CrGa2S4 in P-3m1, -1.5% biaxial strain in the (0001) plane by rVV10 (remark: without LO-TO splitting) -> highest optical phonon frequency at Γ 377 cm⁻¹
tetragonal W3Si4 (tungsten silicide) in I4/mmm, +2.25% shear strain between [110] and [001] by DFT (PBEsol) (remark: without LO-TO splitting) -> highest optical phonon frequency at Γ 440 cm⁻¹
orthorhombic GeSc3Se2 in Immm, -3% uniaxial strain along [100] by DFT (LDA) -> mean atomic volume 19.0 Å³/atom
monoclinic VMoGe4 (vanadium molybdenum germanide) in C2/m by PET-OMAD-S (machine-learned potential) -> ΔEf -0.23 eV atom⁻¹
GaAl2BN4 in P3m1 by TPSS -> harmonic average of the effective mass of holes over crystal directions 0.734 m_0
Ti2W in P-3m1 by DFT (PBEsol) -> mean atomic volume 15.9 Å³/atom
galena (lead sulfide) in Fm-3m, -0.5% uniaxial strain along [110] by DFT (PBEsol) -> mean atomic volume 25.6 Å³/atom; vs experiment: unstrained PbS (Fm-3m): volume = 26.15 Å³/atom (diffraction)
rhombohedral Mg2CdHg4S7 (magnesium cadmium mercury sulfide) in R3m, +0.5% biaxial strain in the (0001) plane by hybrid DFT (HSE06) -> mean atomic volume 25.1 Å³/atom
cubic AuPd2 intermetallic in Fm-3m by OFR2 -> density of states within about 0.4 eV of the Fermi energy 1.756 states/eV per atom
Fr2CaH4 in I4/mmm by DFT (r2SCAN) -> softest optical mode frequency at q = 0 (negative if unstable) 38.83 cm⁻¹, mean electronic dielectric constant ε∞ 3.259, n∞ (orientational average) 1.805, birefringence (ne − no) -0.019
hexagonal ZrAu2Al intermetallic in P63/mmc by HSEsol -> mean atomic volume 18.0 Å³/atom
hexagonal Co3Si (cobalt silicide) in P63/mmc, -2.4% uniaxial strain along [0001] by GFN1-xTB (tight binding) -> energy relative to the unstrained structure 5.631 meV per atom, uniaxial stress (tension positive) -7.774 GPa